First-principles data

At the r2SCAN+D3(BJ) level, a (100)-oriented Cd₂ZnSSe₂ surface [I4̄m2] (6.3 Å thick layer) shows an ionisation energy of 5.83 eV.
At the DFT (LDA) level, a nanosheet of ordered GeS₀.₅Se₀.₅ [Pmc2₁] (number of layers: 4) (remark: doubtful) shows an ionisation energy of 4.65 eV. In experiments on GeS0.5Se0.5 (alloy, Pnma), the ionisation energy is 5.6 eV (XPS).
At the DFT (PBE) level, a (112̄0)-oriented ordered Sn₀.₅Ge₀.₅Te surface [R3m] (10.7 Å thick layer) shows an ionisation energy of 4.27 eV.
According to HSE06@PBE, a (112̄0)-oriented AlH₃ surface [R3̄c] (9.0 Å thick layer) (remark: doubtful: the step to a band edge, which was taken from another method's bands, may not hold here) has an ionisation energy of 7.30 eV.